First-principles data

crystal; symmetry; system; method; result; experiment
SrPd2SnP; I4mm; on the lattice of SrPd2GeP; MS0; density of states within about 0.2 eV of the Fermi level 0.376 states/eV per atom; -
Y2TaCo2; Immm; -; SOGGA; density of states within about 0.2 eV of the Fermi level 0.910 states/eV per atom; -
AgCu; P4/mmm; uniaxial [100] strain of +2%; MN12-SX; "density of states within about 0.2 eV of the Fermi level 0.231 states/eV per atom; mean Fermi velocity 15.13 10⁵ m/s"; -
Fe3SnGe; R-3m; 120° magnetic order; AM05; "density of states within about 0.2 eV of the Fermi level 1.451 states/eV per atom; largest spin moment on one atom 1.546 μB; energy relative to the parallel start 220.9 meV per Fe atom"; -
cubic perovskite SrNbO3; Pm-3m; biaxial ε_∥ = +1.6%, (111) plane; HSE06; density of states within about 0.2 eV of the Fermi level 0.173 states/eV per atom; -
CuCo3Al2; P4/mmm; -; HSE06; "density of states within about 0.2 eV of the Fermi level 0.254 states/eV per atom; spin polarisation near the Fermi level -19.10 %; largest spin moment on one atom 1.627 μB"; -
YRu2Cu3; P6/mmm; -; PBEsol; "density of states within about 0.2 eV of the Fermi level 0.860 states/eV per atom; shear modulus (Hill average) 63.88 GPa; Young's modulus (Hill average) 169.6 GPa; elastic constant C11 234.5 GPa; elastic constant C12 139.5 GPa; elastic constant C13 104.0 GPa"; -
NbCr3Al2C2; P3m1; -; LDA; density of states within about 0.2 eV of the Fermi level 0.701 states/eV per atom; -
η-Cu2In; -; -; HSE06; density of states within about 0.2 eV of the Fermi level 0.145 states/eV per atom; -
MgZnSiAl2; I4mm; -; HSEsol; density of states within about 0.2 eV of the Fermi level 0.268 states/eV per atom; -
gamma-Ni; -; (110)-plane biaxial strain: +1.5%, cell clamped out of plane; PBEsol+SOC; "density of states within about 0.2 eV of the Fermi level 1.726 states/eV per atom; largest spin moment on one atom 0.625 μB; largest orbital moment on one atom, in size 0.048 μB"; unstrained Ni (Fm-3m): ordered moment = 0.6 μB (for Ni, reduced to saturation at 0 K)
B27-TiB; -; (010)-plane biaxial strain: +2.4%, cell clamped out of plane; PBEsol; "density of states within about 0.2 eV of the Fermi level 0.529 states/eV per atom; energy relative to the unstrained cell 19.38 meV/atom; mean in-plane stress, positive in tension 11.86 GPa"; -
Ti4CoAu; P4/mmm; -; PBEsol; "density of states within about 0.2 eV of the Fermi level 0.644 states/eV per atom; spin polarisation near the Fermi level -2.59 %; largest spin moment on one atom 0.472 μB"; -
TiFe4Ir; F-43m; FM configuration; LDA; "density of states within about 0.2 eV of the Fermi level 1.334 states/eV per atom; spin polarisation near the Fermi level -3.52 %; largest spin moment on one atom 1.583 μB"; -
tetragonal SrRuO3; I4/mcm; -; vdW-DF-C09; "density of states within about 0.2 eV of the Fermi level 0.592 states/eV per atom; spin polarisation near the Fermi level -15.61 %; largest spin moment on one atom 1.006 μB"; SrRuO3 (perovskite, Pnma): ordered moment = 1.4 μB (for Ru, neutron diffraction)
Ca2FeMoO6; Fm-3m; -; LAK; "density of states within about 0.2 eV of the Fermi level 0.477 states/eV per atom; spin polarisation near the Fermi level -33.47 %; largest spin moment on one atom 1.722 μB"; Ca2FeMoO6 (P21/c): ordered moment = 4 μB (for Fe, neutron diffraction)